Crystal, Symmetry, Method, Result, measured
Pt, Fm3̄m, GGA-PBEsol, volume 15.1 Å³ per atom, volume 15.09 Å³/atom (diffraction)
α-Mg₃Sb₂, -, PET-OMat-S (machine-learned potential), lowest optical phonon at the zone centre (negative if imaginary) 71.28 cm⁻¹, -